When the cadmium mercury zinc telluride CdHg2ZnTe4 (#82) is calculated with HSE, the average volume per atom is 33.6 Å³/atom.
When MgB4 (Pnma) is calculated with GGA-PBEsol, the average volume per atom is 8.8 Å³/atom. Measurements on it find a volume of 9.04 Å³/atom (diffraction).
When intermetallic Nb7Pt (#166) is calculated with r²SCAN, the average volume per atom is 17.5 Å³/atom.
When the tungsten aluminum oxide WAlO4 (#12) is calculated with HSE, the average volume per atom is 9.9 Å³/atom. Experiment gives it a volume of 9.78 Å³/atom (diffraction).
When HfSeI2 (#160) is calculated with MACE-MPA-0 (machine-learned potential), the average volume per atom is 37.3 Å³/atom.
We ran GGA-PBEsol on Ti2Si2MoC5 (#156) (P3m1 ordering, 25% unlike pairs) and found that its average volume per atom is 11.8 Å³/atom.
We ran r²SCAN on NiCo2S4 (Fd-3m) (-3% biaxial strain in the (001) plane) and found that its average volume per atom is 13.8 Å³/atom.
When Al3B3N4As2 (P3m1) (-0.5% biaxial strain in the (0001) plane) is calculated with rev-vdW-DF2, the average volume per atom is 11.2 Å³/atom.
We ran rev-vdW-DF2 on FeV2S6 (C2/m) and found that its average volume per atom is 16.8 Å³/atom.
When BaLaNiSbO6 (#8) (under an applied pressure of 2 GPa) is calculated with GGA-PBEsol, the average volume per atom is 12.7 Å³/atom.
When Hf2MnCo3 (P63/mmc) is calculated with GGA-PBEsol (remark: not the ground state), the average volume per atom is 13.0 Å³/atom.
When the neodymium platinum silicide NdPt2Si2 (#139) is calculated with GGA-PBEsol, the average volume per atom is 17.1 Å³/atom.